Q: What does HSE give for SnGe2Si7 (space group R3m)?
A: The calculated band gap is 0.45 eV.

Task: estimate the HSE result for Zn$_{3}$Cu$_{2}$Ca (space group P6/mmm).
Answer: density of states within about 0.2 eV of the Fermi level 0.358 states/eV per atom

Q: What does r²SCAN give for ZrHf$_{3}$Ge$_{4}$Sb$_{4}$ (space group I4mm) (2 GPa)?
A: The density of states within about 0.4 eV of the Fermi level is 0.315 states/eV per atom.

Q: What does r²SCAN give for CdAsP (space group P3m1)?
A: The bulk modulus is 55 GPa.

Task: estimate the r²SCAN result for CdZrMg (space group P4/nmm).
Answer: resistivity from phonons at 300 K (in the basal plane) 22.93 μΩ cm, resistivity from phonons at 300 K (along c) 62.41 μΩ cm, electron-phonon coupling constant λ 0.660 and electrons' mean free path at 300 K 8.439 nm

Q: What does AM05 give for TiAu$_{2}$F$_{6}$ (space group P$\bar{3}$1m)?
A: The calculated smallest direct gap is 1.143 eV.

Task: estimate the HSE result for GaIn$_{3}$Al$_{4}$ (space group P4/mmm).
Answer: calculated band gap 0.00 eV

Task: estimate the MS2 result for Sn2CGe (space group I-42d) (remark: doubtful: it includes the strain energy of another functional's geometry).
Answer: energy of formation 0.51 eV/atom

Task: estimate the rVV10 result for Sn$_{7}$C (space group Cm).
Answer: density of states within about 0.2 eV of the Fermi level 0.272 states/eV per atom

Q: What does DD-r²SCANH give for WSeCl4 (space group P-1) (on the lattice of WSCl4)?
A: The calculated smallest direct gap is 2.972 eV.

Task: estimate the r²SCAN result for AlGaN$_{2}$ (space group P4/mmm).
Answer: volume 8.8 Å³/atom

Q: What does MACE-MPA-0 (machine-learned potential) give for alpha-Ga$_{4}$GeO$_{8}$?
A: The volume is 11.3 Å³/atom.
As measured, it has a volume of 10.84 Å³/atom (diffraction).